## tin germanide Sn3Ge2 (Imm2, #44)
DFT-r2SCAN results
heat of formation: 0.06 eV/atom

## aluminum gallium nitride Al4GaN5 (Immm, #71), ε_biax = -3.6% in the (001) plane, all other strains zero
DFT-r2SCAN results
average nearest-neighbor distance ⟨dNN⟩: 1.965 Å
shortest bond length from Ga to its first coordination sphere: 1.965 Å
distance from Ga to its farthest first-shell neighbor: 2.048 Å

## GaAl4As4Bi (I-4m2, #119)
DFT-PBEsol results
lowest ω_opt(Γ) (< 0 if imaginary): 40.11 cm-1
lattice thermal conductivity (κxx + κyy + κzz)/3 at room temperature: 14.96 W m⁻¹ K⁻¹
κL perpendicular to c at room temperature: 18.83 W m⁻¹ K⁻¹
orientation-averaged phonon thermal conductivity at room temperature for isotopically pure material: 15.03 W m⁻¹ K⁻¹

## intermetallic NbCoMo4 (Cmm2, #35)
DFT (LDA) results
electronic density of states near the Fermi level (within about 0.2 eV): 0.783 states/eV per atom

## Li2TeSeO6F2 (Cm, #8)
HSE06+D3(BJ) results
calculated band gap Eg: 4.88 eV

## intermetallic MnFe2Co3 (P4/mmm, #123)
MACE-MPA-0 (machine-learned potential) results
lowest ω_opt(Γ) (< 0 if imaginary): 142.4 cm-1

## intermetallic Mg3Sc3Pt2 (P-62m, #189)
DFT (LDA) results
remark: doubtful
electronic density of states near the Fermi level (within about 0.2 eV): 0.723 states/eV per atom

## Sc3AsSe3Te3 (R3m, #160)
r2SCAN+D3(BJ) results
heat of formation: -1.30 eV/atom

## indium aluminum phosphide InAl2P3 (I-4m2, #119), at a pressure of 8 GPa
DFT-PBEsol results
calculated minimum vertical band gap: 1.551 eV

## sodium thallium iodide Na4TlI5 (Immm, #71)
PET-MAD-S 1.6 (machine-learned potential) results
K0: 17 GPa

## LiAgIn2Te4 (I-4)
PET-OMAD-S (machine-learned potential) results
modulus of rigidity (Hill average): 13.99 GPa
isotropic Young's modulus in the Voigt–Reuss–Hill (VRH) scheme: 36.76 GPa
elastic constant C11: 44.61 GPa
elastic constant C12: 26.59 GPa
elastic constant C13: 26.98 GPa
elastic constant C33: 46.23 GPa

## intermetallic Rh2AgSn (Fm-3m, #225)
PET-MAD-S 1.6 (machine-learned potential) results
K0: 140 GPa

## tungsten tin oxide WSnO4 (Pnna, #52)
PET-OMAD-S (machine-learned potential) results
mean atomic volume: 13.6 Å³ per atom
experiment: volume 13.65 Å³/atom (diffraction)

## niobium ruthenium silicide NbRuSi2 (P4/nmm, #129)
HSE12s results
mean atomic volume: 14.7 Å³ per atom

## tin germanide Sn2Ge3 (Imm2, #44)
DFT (LDA) results
calculated band gap Eg: 0.00 eV

## K3TaS2Se2 (Fmm2, #42), constrained to the Rb3TaS2Se2 lattice
MN12-SX results
calculated band gap Eg: 2.94 eV